Computed values

HfZr2TiO8 [P-42m], ε_[001] = -1.5%, uniaxial by SevenNet-l3i5 (machine-learned potential) => elastic strain energy 2.196 meV per atom, uniaxial stress (tension positive) -4.200 GPa
Cr3Te4 [C2/m], spins ferromagnetic by r2SCAN meta-GGA => density of states within about 0.4 eV of the Fermi energy 0.268 states/eV per atom, degree of spin polarisation around E_F 90.00 %, maximum local spin moment 3.425 μ_B; vs experiment: Cr3Te4 (monoclinic, C2/m): ordered moment 2.68 μB (single crystal, for Cr, 3 K, field-dependent magnetization M(H))
Ga3P2As [P3m1], on the lattice of In3P2As by DFT (PBE) => bulk modulus B 18 GPa
PbSb2O6-type CaSb2O6, (10-10)-plane biaxial strain: +2.4% by DFT-LDA => m_h* (harmonic average over directions) 3.445 m0
CaCd2ZnO4 [Amm2] by PW91 => m_h* (harmonic average over directions) 0.462 m0
Na2ScBiSb [P4/nmm], (001)-plane biaxial strain: +2.4% by DFT (PBEsol) => mean atomic volume 31 Å³/atom
Ti2Al3C4 [P6_3/mmc], at the lattice parameters of Zr2Al3C4 by DFT (PBE) => density of states within about 0.4 eV of the Fermi energy 0.190 states/eV per atom
CoPtPd2Si4 [Pm], +1.5% uniaxial deformation along [001], cell otherwise fixed by DFT (PBE) => density of states within about 0.2 eV of the Fermi energy 0.279 states/eV per atom, elastic strain energy 2.563 meV per atom, uniaxial stress (tension positive) 3.781 GPa
Y3TiO6 [P-62m], (0001)-plane biaxial strain: +2%, cell clamped out of plane by DFT (PBEsol) => density of states within about 0.2 eV of the Fermi energy 0.474 states/eV per atom, degree of spin polarisation around E_F 71.18 %, maximum local spin moment 0.506 μ_B, elastic strain energy 8.542 meV per atom, average of the two in-plane principal stresses (tension taken as positive) 4.176 GPa
KLaPdO3 [C2/m], (010)-plane biaxial strain: +1.6%, cell clamped out of plane by DFT (PBE) (remark: doubtful) => m_h* (harmonic average over directions) 3.295 m0
In2AlP2As [P3m1] by DFT (PBE) => bulk modulus B 61 GPa
YFe4Al8 [I4/mmm] by DFT (PBEsol) => cell parameter a 8.632 Å, c 4.982 Å, mass per unit volume 4.725 g cm⁻³, mean NN distance 2.566 Å; vs experiment: a = 8.72, c = 5.04 Å (CeMn4Al8 type (ordered ThMn12), X-ray diffraction)
TiSnS2Se2, free-standing 2D crystal, under an in-plane biaxial strain of +1% by DFT (PBE) => electron work function 5.8 eV
InScN2 [P3m1] by r2SCAN meta-GGA => mean atomic volume 15 Å³/atom
MoReS4 [P-6m2], on the lattice of MoReSe4 by DFT-LDA => net magnetization 0.0 μ_B/atom
W2Fe4ZnSn [R-3m], treated as non-magnetic by r2SCAN meta-GGA (remark: doubtful) => density of states within about 0.4 eV of the Fermi energy 0.922 states/eV per atom
Sr3Hf2SnO9 [P4/mmm], at 5 GPa by DFT (PBE) => average electron effective mass 0.43 m0
TaWS2Se2, sheet, +0.5% biaxial strain in its plane by DFT (PBEsol) => mean NN distance 2.459 Å, thickness d from the bottommost to the topmost atom 3.224 Å, d_min(Se–first shell) 2.539 Å, distance from selenium to the furthest atom in its first coordination sphere 2.588 Å
Ge by r2SCAN meta-GGA => calculated min. direct gap 0.369 eV
Cd2SSe [P3m1], ε_[0001] = +1%, uniaxial by PBE+D3(BJ) => elastic strain energy 0.491 meV per atom, uniaxial stress (tension positive) 0.613 GPa
TlI [Fm-3m] by HSE06 hybrid DFT => calculated min. direct gap 2.650 eV; vs experiment: TlI (Cmcm): band gap 2.79 eV
MoN2 [P63/mmc] by AM05 => elastic tensor component C33 985.3 GPa, elastic tensor component C44 220.4 GPa, Poisson's ratio (Voigt–Reuss–Hill average) 0.242, polycrystalline longitudinal elastic wave velocity v_l 9.333 km s⁻¹, isotropic aggregate V_S 5.442 km s⁻¹, elastic Debye temperature θ_D 853.5 K
MgZn3S2Se2 [Pm], +1.2% shear strain between [001] and [100] by RPBE => elastic strain energy 0.204 meV per atom, shear stress 0.222 GPa
TeMoO6 [P4/mmm] by DFT (PBEsol) (remark: doubtful) => density of states within about 0.2 eV of the Fermi energy 0.054 states/eV per atom
TaNb2N3 [Immm] by r2SCAN meta-GGA => cell parameter a 3.108 Å, lattice parameter b 4.398 Å, c 9.431 Å, mass per unit volume 10.53 g cm⁻³, mean NN distance 2.171 Å
RuRh2CoAl4 [P4mm], (001)-plane biaxial strain: -0.75% by WC => calculated band gap 0.0 eV
kotulskite (PdTe) [P63/mmc] by MACE-MPA-0 (machine-learned potential) => mean atomic volume 22 Å³/atom; vs experiment: volume 21.17 Å³/atom (diffraction)
γ-GaSe [R3m], +0.8% biaxial strain in the (0001) plane by SevenNet-0+D3(BJ) (machine-learned potential) => elastic strain energy 1.008 meV per atom, average of the two in-plane principal stresses (tension taken as positive) 0.797 GPa
MgHg3ZnTe5 [Imm2], -0.75% biaxial strain in the (100) plane by DFT (PBEsol) => distance from zinc to the furthest atom in its first coordination sphere 2.665 Å, strain component in the direction normal to (100) 0.686 %
Na2Re2NiO7 [Cmcm] by PBE+U => net magnetization 0.0 μ_B/atom
TaMoC2 [P4/mmm] by SCAN => density of states within about 0.2 eV of the Fermi energy 0.450 states/eV per atom, mean carrier speed at the Fermi energy 7.080 10⁵ m/s
In2AlPSb2 [I-4m2] by PET-OMAD-S (machine-learned potential) => bulk modulus B 51 GPa